| compound | symmetry | method | volume per atom [A^3/atom] | expt. |
|---|---|---|---|---|
| Ti6AuGa5 | Immm | DFT (r2SCAN) | 15.7 | - |
| Li1 Na1 O6 P2 | C2/c | DFT (r2SCAN) | 11.4 | - |
| Bi2 O7 Ti2 | Ima2 | DFT (r2SCAN) | 13.0 | - |
| P1 Te1 Y2 | R3m | r2SCAN+rVV10 | 25.8 | - |
| Ba2 Cu6 O13 Sr2 Y2 | Fmm2 | r2SCAN+U | 13.7 | - |
| Al2 Ca2 Ni15 | R-3m | DFT (r2SCAN) | 12.6 | - |
| Sc2Pt4GaSn | Amm2 | DFT (r2SCAN) | 17.6 | - |
| Al2O3 | Pnnm | DFT (r2SCAN) | 13.3 | Al2O3 (R-3c): volume 8.50 Å³/atom (diffraction) |
| Cu2 In1 Mn1 Se4 | I-42m | DFT (r2SCAN) | 23.4 | - |
| Ag2 Ge1 Sr8 | Cm | DFT (r2SCAN) | 42.0 | - |
| Cs2TlSbCl6 | Fm-3m | r2SCAN+rVV10 | 35.1 | - |
| Np2I8Br | P1 | r2SCAN+rVV10 | 40.8 | - |
| CeCu2Al5 | Immm | DFT (r2SCAN) | 17.2 | - |
| C2 Ge1 Hf4 | Cmcm | DFT (r2SCAN) | 15.6 | - |
| Bi2 Pb1 Rb2 Sn1 | P3m1 | r2SCAN+rVV10 | 40.7 | - |
| Au9 Ca3 In2 | Immm | DFT (r2SCAN) | 21.6 | - |
| Au2 Pt2 Zn3 | C2/m | DFT (r2SCAN) | 16.1 | - |
| Cu1 Mn1 Na1 S1 Se2 | Cmcm | DFT (r2SCAN) | 19.4 | - |
| H7 Rb3 W1 | Fmm2 | DFT (r2SCAN) | 16.6 | - |
| Pm5Sm3N8 | R-3m | DFT (r2SCAN) | 16.4 | - |
| As4 Ba1 Cu2 Sr1 | Amm2 | DFT (r2SCAN) | 22.0 | - |
| Hf1 In1 Zr1 | I4mm | DFT (r2SCAN) | 22.4 | - |
| Al2 Pd1 Sc1 | Cmcm | DFT (r2SCAN) | 17.2 | - |
| C30H28N4 | P-1 | r2SCAN+rVV10 | 9.1 | - |